First-principles data

Calculations on Li<sub>2</sub>Ba<sub>2</sub>ZrS<sub>5</sub> (C2/m, no. 12) ((001) biaxial strain, ε = -0.5%) with GW (G0W0@r²SCAN) yield a calculated band gap of 2.35 eV.
With HSE06@PBE, we obtain for MgZnO<sub>2</sub> (P-6m2, no. 187) a calculated band gap of 3.00 eV. Experiment gives Mg0.5Zn0.5O (alloy) a band gap of 4.5 eV (film, metastable solid solution).
Calculations on V<sub>4</sub>Au<sub>3</sub> (P6/mmm, no. 191) with r²SCAN yield a calculated band gap of 0.00 eV.
Calculations on IrB (P4/nmm, no. 129) with HSEsol yield a calculated band gap of 0.00 eV.
With optB86b-vdW, we obtain for BaMg2Se3 (Immm) a calculated band gap of 1.64 eV.
Calculations on Ca<sub>2</sub>GaSn (P4/mmm, no. 123) with HSE yield a calculated band gap of 0.00 eV.
Calculations on Al<sub>4</sub>N<sub>3</sub>P (P-43m, no. 215) (+2.25% (001) biaxial strain, out-of-plane dimension fixed) with HSE yield a calculated band gap of 0.59 eV.
Calculations on RuWO<sub>4</sub> (I4<sub>1</sub>md, no. 109) with HSE12s yield a calculated band gap of 1.15 eV.
Calculations on CaInGeH (P3m1, no. 156) with r²SCAN yield a calculated band gap of 0.69 eV.
Calculations on Ge<sub>3</sub>Si<sub>7</sub> (Imm2, no. 44) with HSE yield a calculated band gap of 0.98 eV. Experimentally, Si0.7Ge0.3 (alloy, amorphous) has an optical gap of 1.5 eV (film, hydrogenated (a-SiGe:H), Tauc plot).
Calculations on LiBa2NS (P4/mmm) with r²SCAN yield a calculated band gap of 0.00 eV.
With vdW-DF2, we obtain for SrSn<sub>4</sub>Se<sub>2</sub>S<sub>3</sub> (Immm, no. 71) (using the SrPb<sub>4</sub>Se<sub>2</sub>S<sub>3</sub> cell parameters) a calculated band gap of 0.71 eV.
Calculations on Ga<sub>2</sub>TeS (C2/m, no. 12) with HSE06+D3 yield a calculated band gap of 1.41 eV.
With HSE, we obtain for Sr3CdIn2 (P4/mmm) a calculated band gap of 0.00 eV.
Calculations on CdPb<sub>2</sub>I<sub>6</sub> (C2/m, no. 12) with HISS yield a calculated band gap of 3.06 eV.
With GGA-PBEsol, we obtain for Cs2SICl3Br2 (Fmm2) a calculated band gap of 1.26 eV.
Calculations on CaMgTl<sub>2</sub>BrCl<sub>5</sub> (P1, no. 1) (4 GPa) with LDA yield a calculated band gap of 3.27 eV.
Calculations on In<sub>3</sub>GaP<sub>3</sub>As (Cm, no. 8) with HSE yield a calculated band gap of 1.15 eV.
Calculations on Al<sub>6</sub>PAs<sub>5</sub> (C222, no. 21) ((001) biaxial strain, ε = +1.5%) with r²SCAN yield a calculated band gap of 1.63 eV.
With LDA, we obtain for BaAg<sub>2</sub>GaGe (I4mm, no. 107) a calculated band gap of 0.00 eV.
Calculations on RbScO<sub>2</sub> (I-42d, no. 122) (using the RbAlO<sub>2</sub> cell parameters) with HSE yield a calculated band gap of 5.97 eV.
Calculations on 3R-TaSe<sub>2</sub> (6 GPa) with BEEF-vdW yield a calculated band gap of 0.00 eV. Experimentally, TaSe2 (R3m) at ambient pressure has a band gap of 0 eV (a metal, no gap).
Calculations on KSrHgSb (F-43m) with GGA-PBEsol yield a calculated band gap of 0.93 eV.
With GGA-PBEsol, we obtain for MgCd<sub>2</sub>ZnTe<sub>4</sub> (Pmm2, no. 25) a calculated band gap of 1.12 eV.
With HSE, we obtain for Cd<sub>2</sub>PtAg (P4/mmm, no. 123) (using the Mg<sub>2</sub>PtAg cell parameters) a calculated band gap of 0.00 eV.
With HSE, we obtain for NiAlIn (F-43m) a calculated band gap of 0.00 eV.
With r²SCAN, we obtain for ZnSnAsSb (Cc) (remark: doubtful: the gap is so narrow that the bands may be crossed or inverted) a calculated band gap of 0.12 eV.
With HSE, we obtain for Sc<sub>2</sub>NbSiO<sub>7</sub> (Cm, no. 8) (remark: doubtful: a missing or small moment may come from starting with too little spin, or none) a calculated band gap of 0.00 eV.
With HISS, we obtain for MgLa<sub>2</sub>Y (I-4m2, no. 119) a calculated band gap of 0.00 eV.
Calculations on Zr<sub>2</sub>NiPb (P2<sub>1</sub>/m, no. 11) with BLYP yield a calculated band gap of 0.00 eV.
With r²SCAN, we obtain for M'-GdTaO<sub>4</sub> ((001) biaxial strain, ε = +2%) a calculated band gap of 4.50 eV.
With B3PW91, we obtain for In<sub>6</sub>As<sub>5</sub>Sb (Pmm2, no. 25) (remark: doubtful) a calculated band gap of 0.37 eV.